First-principles data

[r2SCAN+D3(BJ)-ATM] Ba5LaO6 (C2/m, No. 12), neutral vacant O site (Va_O) (site 1 of 2), pure-element reservoirs, 36-atom supercell (remark: doubtful: it includes the strain energy of another functional's geometry): defect formation energy = 6.77 eV
[DFT (PBEsol)] Rb3K2LiBi2 (R-3m, No. 166): incompressibility = 12 GPa
[MS2] ZrNb5Ir2 (P-4m2, No. 115): density of states N(E) averaged over approximately EF ± 0.4 eV = 0.674 states/eV per atom
[evGW@r2SCAN] Ge2SeO3 (P21, No. 4): calculated electronic band gap = 5.35 eV
[HSE06 hybrid DFT] LaPd2GeSb (Cmme, No. 67), substitutional Si on the Ge site (Si_Ge), 1/6 substitution: substitutional energy = -0.10 eV
[DFT (PBEsol)] Ta4RhCo(101) slab (P4/mcc, No. 124), 3.9 Å thick: density of states N(E) averaged over approximately EF ± 0.2 eV = 1.077 states/eV per atom
[DFT (PBEsol)] Hf2S3Se, substitutional P on the Se site (P_Se) in a sheet, 1/6 substitution (remark: doubtful): WF = 6.20 eV
[SOGGA] Cu2Ni3Ge2 (R-3m, No. 166), neutral vacant Cu site (Va_Cu), 28-atom simulation cell: density of states N(E) averaged over approximately EF ± 0.4 eV = 0.518 states/eV per atom
[DD-r2SCANH] CsCOF3 (P21/c, No. 14): calculated largest Eg near the Fermi energy = 11.32 eV, calculated highest occupied to lowest unoccupied eigenvalue gap = 11.32 eV
[HSE06 hybrid DFT] MgTi4O8 (F-43m), (001) surface, 4.2 Å film: calculated electronic band gap = 0.00 eV
[r2SCAN+rVV10] LaZnPO(100) slab (P4/nmm, No. 129), 6.0 Å thick: E_vac − E_VBM = 3.89 eV
[HSE06 hybrid DFT] CeFe2P2(100) slab (I4/mmm, No. 139), 5.7 Å thick: WF = 4.14 eV
[CAM-B3LYP] In2Si2O7 (C2/m), Rh substituting for In, 1 in 8: calculated largest Eg near the Fermi energy = 7.308 eV, calculated highest occupied to lowest unoccupied eigenvalue gap = 7.308 eV
[DFT (PBEsol)] ScCoAl5 (P4/mmm, No. 123), substitutional Au on the Co site (Au_Co), 1/4 substitution: substitutional energy = 0.76 eV
[HSE06 hybrid DFT] PdCuAl2 (P4/mmm), neutral Cu-on-Al antisite, 32-atom cell, from the pure elements (remark: doubtful: it includes the strain energy of another functional's geometry): defect formation energy = 0.34 eV
[DFT (PBEsol)] Fr2NaLiTe2 (P-4m2, No. 115): mixing energy relative to FrNaTe and FrLiTe in the P4/nmm structure = 18.13 meV atom⁻¹
[HSE06 hybrid DFT] Mn2Ga2Si, (0001)-oriented film, thickness ≈ 10 Å, indices referred to the ordered cell, In substituted for the outermost Ga: calculated electronic band gap = 0.00 eV
[TM] Sc3Zr (P63/mmc), (0001) surface, 10.1 Å film: WF = 3.79 eV
[DFT-LDA] Zr3SeS (Cmcm) (remark: doubtful: it includes the strain energy of another functional's geometry): mixing energy relative to Zr3Se2 and Zr3S2 in the I4/mmm structure = 19.34 meV atom⁻¹
[HSE06 hybrid DFT] BiO2 (P-1, No. 2): calculated largest Eg near the Fermi energy = 2.351 eV, calculated highest occupied to lowest unoccupied eigenvalue gap = 2.351 eV; vs observed: BiO2 (C2/c): optical gap = 2.0 eV (at an unstated temperature)
[HSE06 hybrid DFT] K2ScTlI6 (R3, No. 146), neutral Tl on the I site (Tl_I) (site 1 of 2), 30-atom simulation cell: calculated largest Eg near the Fermi energy = 2.122 eV, calculated highest occupied to lowest unoccupied eigenvalue gap = 0.000 eV, M_tot per cell = 0.000 μ_B, largest atomic spin magnetic moment = 0.204 μ_B
[MS-PBEl] rocksalt PbSe, substitutional Ta on the Pb site (Ta_Pb), 1/16 substitution (remark: doubtful: the moment doesn't fit the electron count, so bands are partly filled on this k-mesh): calculated largest Eg near the Fermi energy = 0.696 eV, calculated highest occupied to lowest unoccupied eigenvalue gap = 0.000 eV; vs observed: undoped PbSe (Fm-3m): band gap = 0.28 eV (direct)
[DFT-LDA] SnGe(001) slab (P21, No. 4), H-terminated 15.1 Å slab: E_vac − E_VBM = 4.78 eV
[PBEsol+D3(BJ)] BaH2TeO2F4(100) slab (Pmn21, No. 31), 8.2 Å thick (remark: doubtful: it includes the strain energy of another functional's geometry): γ_surf = 0.34 J/m²
[r2SCAN meta-GGA] ZnSb2 (P43212, No. 96): mean atomic volume = 31.2 Å³/atom
[HSE06 hybrid DFT] TiNbMo2Al12 (I4/mmm, No. 139), neutral Nb on the Al site (Nb_Al) (next to 8 Al and 4 Mo), pure-element reservoirs, 32-atom supercell (remark: doubtful: it includes the strain energy of another functional's geometry): defect formation energy = 0.61 eV
[r2SCAN meta-GGA] Ta6AlGe (Pm-3, No. 200), substitutional In on the Ge site (In_Ge), 1/4 substitution: substitutional energy = 0.99 eV
[r2SCAN-L] PdAg5Sn2 (P3m1, No. 156): density of states N(E) averaged over approximately EF ± 0.4 eV = 0.332 states/eV per atom
[r2SCAN+rVV10] La2FeSnO6 (R-3, No. 148) (remark: not the ground state): electron effective mass m* = 1.80 m_0
[MACE-MPA-0 (machine-learned potential)] PbO (P212121), (010) surface, 8.2 Å film (remark: doubtful: a label or description may not fit the structure that was computed): γ_surf = 0.18 J/m²
[HSE06 hybrid DFT] PtSbAs (P21/c), (001) surface, 6.3 Å film (remark: doubtful: it includes the strain energy of another functional's geometry): γ_surf = 0.85 J/m²
[r2SCAN+SOC] Pt8Sb(110) slab (I4/mmm, No. 139), 11.9 Å thick (remark: doubtful: it includes the strain energy of another functional's geometry): γ_surf = 2.01 J/m²